1. NaCo2As2 in I4/mmm: DFT-r2SCAN weighted surface energy of the Wulff shape 0.66 J/m2, Wulff area fraction of the main facet family 44 %, equilibrium morphology flatness 3.19, elongation of the crystal's equilibrium form 1, sphericity of the equilibrium crystal shape 0.76, E_f of a 5 nm nanoparticle -0.192 eV/atom
2. (114) V5B12 surface in C2/m: DFT-r2SCAN surface energy σ 2.41 J/m2
3. NaLiSc2Te4 in Cccm: r2SCAN+rVV10 average volume per atom 26.9 Å3/atom
4. (001) RaIrAl4 surface in Pmma: DFT-r2SCAN surface energy σ 0.66 J/m2
5. natisite-type Li2TiGeO5: DFT-r2SCAN magnetization M 0.00 μ_B/atom
6. Ti10SiSb5 in I422: DFT-r2SCAN average volume per atom 17.9 Å3/atom
7. AlGeSe in R-3m: an optimally tuned hybrid (PBE-based, with a spin-orbit correction) computed E_g,dir − E_g,fund (OT hybrid functional) 0.05 eV
8. Be13C5N2 in C2: r2SCANh computed bandgap energy 2.38 eV
9. Ge12Sb in C2/m: r2SCAN+rVV10 crystal density 5.35 g cm⁻³, E_hull (compound itself excluded from the hull) 67 meV atom⁻¹, E_coh 3.90 eV/atom, density of states at the Fermi level 0.03 per eV per atom
10. ordered Na1.5Li0.5O in Ibam: DD-RSH-CAM computed minimum direct energy gap less the fundamental gap with the dielectric-dependent range-separated hybrid DD-RSH-CAM 0.00 eV
11. IrSiTe in Pbca: r2SCAN+rVV10 heat of formation -0.55 eV/atom
12. KAg3Se2 in Fd-3m: DFT-r2SCAN average volume per atom 25.9 Å3/atom; vs measured: KAg3Se2 (C2/m): volume = 23.98 Å³/atom (diffraction)
13. Rb3GdSc2O6 in P6_322: PBEsol ΔSCF, scaled to measurement predicted lowest Ce³⁺ 4f → 5d excitation energy 2.09 eV
14. K6AgPt2(HSO3)(SO3)3Cl4 in P1: DFT-r2SCAN heat of formation -1.56 eV/atom
15. Al2(CN2)3 in R-3c: DFT-r2SCAN crystal density 2.47 g cm⁻³, E_hull (compound itself excluded from the hull) 70 meV atom⁻¹, E_coh 5.87 eV/atom
16. (010) sodium orthoantimonate surface in P2/c: DFT-r2SCAN surface energy σ 0.71 J/m2